| Compound | Symmetry | System | measured | Method | Result |
|---|---|---|---|---|---|
| orthorhombic NiGe | Pnma | - | volume = 13.40 Å³/atom (diffraction) | LDA | mean atomic volume 12.8 Å³ per atom |
| ordered In0.25Al0.75Sb0.5As0.5 | No. 8 | biaxially strained by -0.8% in the (010) plane | - | PET-MAD-S 1.6+D3(BJ) (machine-learned potential) | E(ε) − E(0) 1.201 meV per atom; ⟨σ∥⟩ (tension positive) -0.911 GPa |
| Mg6SO3Se2 | No. 1 | biaxially strained by +2% in the (100) plane | - | PBEsol | E(ε) − E(0) 5.535 meV per atom; ⟨σ∥⟩ (tension positive) 2.548 GPa |
| Nb2Mn3Sn | No. 166 | - | - | r²SCAN+rVV10 | total magnetic moment per atom 0.93 μ_B/atom |